{"compound": "orthorhombic-I HfO2", "method": "LDA", "remark": "doubtful: it includes the strain energy of another functional's geometry", "relative energy vs. the P21/c polymorph [meV per atom]": 9.32}
{"compound": "Mg2Pb", "space_group": "Fm-3m", "system": "+1.5% biaxial strain in the (001) plane", "method": "PBEsol", "volume [Å^3/atom]": 27.5, "observed": "unstrained Mg2Pb (Fm-3m): volume 26.62 Å³/atom (diffraction)"}